Computed values

1. AlMnF5 (space group Immm, no. 71), (100) biaxial strain, ε = +2.4%: DFT-r2SCAN maximum local spin moment 4.427 μB, strain energy 9.845 meV/atom, average in-plane stress (tensile positive) 5.168 GPa; vs lab value: unstrained AlMnF5 (phase not stated): ordered moment 4.05 μB (for Mn, 1.2 K)
2. MgYCu2 (space group Fm-3m): DFT (LDA) formation energy from the elements -0.19 eV per atom
3. FeAlSr2O6 (space group Fm-3m, no. 225): PBEsol+DMFT (remark: not the ground state) computed electronic band gap 1.76 eV
4. CaBiO3 (space group R3): r²SCAN+D3(BJ)-ATM computed electronic band gap 2.29 eV
5. Mg3Ga3Si2TaO14 (space group P321): SevenNet-0 (machine-learned potential) lowest optical phonon frequency at Γ (imaginary shown as negative) -164.1 cm⁻¹
6. In3AgIrTi3 (space group P-6, no. 174): PET-MAD-S 1.6 (machine-learned potential) C44 67.54 GPa, polycrystalline Poisson's ratio ν (Hill average) 0.306, longitudinal acoustic velocity (polycrystalline average) 4.574 km s⁻¹, polycrystalline shear wave velocity 2.418 km s⁻¹, ΘD (elastic) 304.9 K
7. PtSnHfS6 (space group P3m1, no. 156): rVV10 mh* (harmonic average over directions) 1.345 m_0, modulus of rigidity (Hill average) 25.72 GPa, Young's modulus E in the Hill approximation 64.28 GPa, C11 144.8 GPa, C12 37.03 GPa
8. AlInCu2SeS3 (space group P1, no. 1): DFT-PBEsol bulk modulus K 79 GPa
9. Nb5Si (space group Cmmm, no. 65): DFT-PBEsol formation energy from the elements -0.21 eV per atom
10. LaIBr2 (space group Cmc21, no. 36), uniaxial [100] strain of -1%: CHGNet 0.3.0+D3(BJ) (machine-learned potential) (remark: doubtful: it relaxed to a cell whose proportions differ from the given one's by over 8%) cell volume per atom 32.5 Å³ per atom
11. TaMo2Si3 (space group Amm2, no. 38): DFT-PBEsol computed electronic band gap 0.00 eV
12. tetragonal SrC2 (space group I4/mmm), -4.5% biaxial strain in the (001) plane, other dimensions held: DFT-PBEsol strain energy 34.93 meV/atom, average in-plane stress (tensile positive) -7.389 GPa
13. Sr2SiO4 (space group I4/mmm, no. 139): WC computed Eg (direct) 4.556 eV
14. Hf2Nb2CN2 (space group Imm2): DFT-r2SCAN DOS within ~0.2 eV of EF 0.353 states/eV per atom
15. AlCuTi (space group Immm, no. 71): AM05 cell volume per atom 14.3 Å³ per atom
16. ScHfS (space group P4/nmm): SevenNet-0 (machine-learned potential) bulk modulus K 96 GPa
17. SnAgMg6 (space group P4/mmm, no. 123): TPSS formation energy from the elements -0.11 eV per atom
18. GaCd3In2Zn2Sr2 (space group C2, no. 5): OFR2 DOS within ~0.4 eV of EF 0.414 states/eV per atom, mixing enthalpy with respect to Imm2 SrZnInGa2 and Imm2 SrZnInCd2 10.82 meV/atom
19. RhNaRb2F6 (space group Fm-3m, no. 225): DFT-r2SCAN cell volume per atom 15.1 Å³ per atom; vs lab value: volume 15.31 Å³/atom (diffraction)
20. InScTe3 (space group Cmc21, no. 36): r²SCAN+D3(BJ) (remark: without LO-TO splitting) top zone-centre optical mode 234 cm⁻¹
21. InAl5AsSb5 (space group P3m1): rSCAN mh* (harmonic average over directions) 0.184 m_0
22. NbTa3As4S4 (space group Pm, no. 6): DFT (LDA) DOS within ~0.4 eV of EF 0.625 states/eV per atom
23. CuZnYSi2 (space group I-4m2, no. 119): r²SCAN-L formation energy from the elements -0.44 eV per atom
24. Mg7Zn (space group Fm-3m): DFT-PBEsol formation energy from the elements 0.02 eV per atom